Q: What does r2SCAN+rVV10 give for Ag₆AlSb in Pmm2?
A: The D(E) averaged from about 0.2 eV below to about 0.2 eV above E_F is 0.266 states/eV per atom.

Task: estimate the RPBE result for rutile NbO2 in P42/mnm.
Answer: V/N 12.2 Å^3/atom
In the lab, NbO2 (I41/a) shows a volume of 11.59 Å³/atom (diffraction).